First-principles data

r²SCAN run on rhombohedral Sr3BiO6 (strontium bismuth oxide) (R-3, rhombohedral) finished: saturation magnetisation μ_0M_s = 0.071 T, spin polarization at the Fermi level = -100 %
r²SCAN+U+rVV10 run on trigonal BaV2Cl6 (barium vanadium chloride) (P-31m, trigonal) finished: saturation magnetisation μ_0M_s = 0.29 T
r²SCAN run on MnCoIrSn (F-43m) finished: saturation magnetisation μ_0M_s = 1.02 T, spin polarization at the Fermi level = 53 %
r²SCAN run on Rb5Tc2O6 (C2/c) finished: saturation magnetisation μ_0M_s = 0.042 T
r²SCAN+rVV10 run on tetragonal La2Sb (lanthanum antimonide) (P4/nmm, tetragonal) finished: saturation magnetisation μ_0M_s = 0.082 T, spin polarization at the Fermi level = 16 %
r²SCAN run on rhombohedral RaPuF6 (radium plutonium fluoride) (R-3m, rhombohedral) finished: saturation magnetisation μ_0M_s = 0.21 T
r²SCAN run on orthorhombic CrNiP (chromium nickel phosphide) (Pnma, orthorhombic) finished: saturation magnetisation μ_0M_s = 0.99 T, spin polarization at the Fermi level = 75 %; vs lab value: saturation moment per atom 0.272 μB (polycrystal, 4.2 K, SQUID magnetometry)
r²SCAN run on tetragonal Pd12Au3Sb (palladium gold antimonide) (P4/mmm, tetragonal) finished: saturation magnetisation μ_0M_s = 0.050 T, spin polarization at the Fermi level = -14 %
r²SCAN run on tetragonal Mn-Pt-In compound MnPt9In2 (P4/mmm, tetragonal) finished: saturation magnetisation μ_0M_s = 0.28 T, spin polarization at the Fermi level = 18 %
r²SCAN+U run on orthorhombic Ba2Cu2CoAmO7 (Pmmm, orthorhombic) finished: saturation magnetisation μ_0M_s = 0.49 T, spin polarization at the Fermi level = 61 %
r²SCAN+U run on orthorhombic Ag2PuCl6 (silver plutonium chloride) (Pnnm, orthorhombic) finished: saturation magnetisation μ_0M_s = 0.19 T
r²SCAN+U run on tetragonal K4ScPu3O12 (potassium scandium plutonium oxide) (I4/m, tetragonal) finished: saturation magnetisation μ_0M_s = 0.039 T